Simulation summary

At the PBE level, In4PAs2Sb (Amm2) (uniaxially strained by +0.8% along [010]) shows a unit-cell parameter a of 4.412 angstrom, a b of 8.925 angstrom, a unit cell dimension c of 12.43 angstrom, a crystal density of 5.169 g cm⁻³, a mean nearest-neighbour (NN) spacing of 2.661 angstrom and a shortest In nearest-neighbour distance of 2.622 angstrom.

According to vdW-DF-cx, ordered Sn0.5Ge0.5S (Cmc21) has a lowest zone-centre optic mode frequency (negative when imaginary) of -46.56 cm⁻¹.

According to PBEsol, cubic SrZrO3 (under an applied pressure of 6 GPa) has a unit-cell parameter a of 4.087 angstrom, a crystal density of 5.517 g cm⁻³, a mean nearest-neighbour (NN) spacing of 2.213 angstrom, a shortest Sr nearest-neighbour distance of 2.890 angstrom, a distance from strontium to the furthest atom in its first coordination sphere of 2.890 angstrom and a ΔV/V_0 of -3.329 %. Measurements on SrZrO3 (cubic perovskite, Pm-3m) at ambient pressure find a = 4.154 Å. Measurements on SrZrO3 (cubic, Pm-3m) at ambient pressure find a density of 5.48 g/cm³ (theoretical (X-ray) density).

At the PBE+D3 level, Ba2CuSe3 (P-6) shows an electronic density of states at the Fermi level N(E_F) of 1.488 states/eV per atom.

At the PBE level, orthorhombic CrVO4 (Cmcm) (-1.5% uniaxial strain along [001]) shows a theoretical electronic band gap of 0.59 eV. Experiment gives CrVO4 (Cmcm) an optical gap of 2.62 eV (from a Tauc plot for direct transitions, at room temperature, by optical absorption, on a pressed polycrystalline pellet).

At the SevenNet-0 (machine-learned potential) level, Sc3AlO6 (R3) (remark: without LO-TO splitting) shows a highest optical phonon frequency at Γ of 643 cm⁻¹.

At the r2SCAN+D3(BJ) level, ordered SnS1.5Se0.5 (Cm) shows a shortest Se nearest-neighbour distance of 2.685 angstrom and a distance from selenium to the furthest atom in its first coordination sphere of 2.687 angstrom.

At the r2SCANh level, Sr2ScNbO6 (I4/m) (uniaxially strained by +3% along [100]) shows a theoretical electronic band gap of 4.20 eV.

According to AM05, NaSnP (P63mc) (biaxially strained by +2% in the (10-10) plane) has a volume per atom of 26.3 Å³/atom.

According to PBE, alpha-PbO2-type SnO2 (Pbcn) has an electron band mass of 0.17 m_e. In the lab, SnO2 (P42/mnm) shows an electron mass of 0.3 m_e (density-of-states).

According to rigid-ion Morse (force field), MgZnO2 (P3m1) (-1.5% biaxial strain in the (0001) plane) has a volume per atom of 11.7 Å³/atom.

According to rev-vdW-DF2, TiNbAl6 (C2/m) (biaxially strained by +2% in the (100) plane) has a volume per atom of 16.4 Å³/atom.

According to PBE+D3(BJ), HfS3 (P21/m) (biaxially strained by +4.5% in the (001) plane) (remark: doubtful) has an average high-frequency dielectric constant of 7.201 and a directionally averaged long-wavelength refractive index of 2.683.

At the PBE level, GaAl2Sb3 (P3m1) (+2.4% uniaxial strain along [0001]) shows a theoretical E_g (direct) of 0.296 eV.

At the PBE level, CdPbTe2 (P4/mmm) (at 4 GPa) shows a volume per atom of 29.7 Å³/atom.

According to PW91, BiSb (R3m) (uniaxially strained by +4.5% along [0001]) has a volume per atom of 35.4 Å³/atom.

At the PET-OMAD-S (machine-learned potential) level, ordered Ga0.2Al0.8Sb (R3m) (biaxially strained by +1.5% in the (0001) plane) shows a volume per atom of 29.7 Å³/atom.

According to PBE, CaO2 (I4/mmm) has a volume per atom of 12.8 Å³/atom.

At the PBE level, a nanosheet of ordered WSe1.5S0.5 (biaxial in-plane strain ε = -2%) shows an ionization potential (IP) of 5.13 eV.

At the revPBE level, NbGa2 (P6/mmm) shows a volume per atom of 16.7 Å³/atom.

At the PBE level, HfZr2TiN4 (Imm2) shows a volume per atom of 11.4 Å³/atom.

According to r2SCAN, a sheet of MnNiSSe has a theoretical electronic band gap of 0.00 eV.

According to PBEsol+U, CrF3 (R-3c) (spins alternating (10-10) planes) has a volume per atom of 11.4 Å³/atom.

According to PBE, Al2GaP2As (P3m1) (-1% uniaxial strain along [11-20]) has a mean strain normal to the load axis of 0.236 %.

According to MACE-MPA-0 (machine-learned potential), GeSiCSn (R3m) (remark: doubtful: it includes the strain energy of another functional's geometry) has an enthalpy of formation of 0.24 eV/atom.

According to PBE, V6OsGe (Pm-3) (uniaxially strained by +3% along [110], zero transverse strain) has a theoretical electronic band gap of 0.00 eV.

At the WC level, Ti3AlB (Pm-3m) (-3.6% uniaxial strain along [110]) shows a theoretical electronic band gap of 0.00 eV.

According to PBE, MgSe (P63mc) has an electron band mass of 0.19 m_e.

According to PBEsol, TaTi3Si3Ge (Pm) has a unit-cell parameter a of 4.416 angstrom, a b of 3.579 angstrom, a unit cell dimension c of 7.512 angstrom, a crystal density of 6.733 g cm⁻³, a mean nearest-neighbour (NN) spacing of 2.574 angstrom and a conventional-cell β of 90.15 deg.

According to PBE, ordered Sc0.5In0.5N (R-3m) (remark: without LO-TO splitting) has a highest optical phonon frequency at Γ of 564 cm⁻¹.

According to PBEsol, RuRh (C2) (+1% biaxial strain in the (010) plane) has a density of states within about 0.2 eV of the Fermi energy of 0.984 states/eV per atom, an energy relative to the unstrained structure of 5.056 meV/atom and an average in-plane stress (tensile positive) of 6.184 GPa.

At the PBE level, Sc2InHf2N5 (R-3m) (at 6 GPa) shows a ΔV/V_0 of -3.848 %.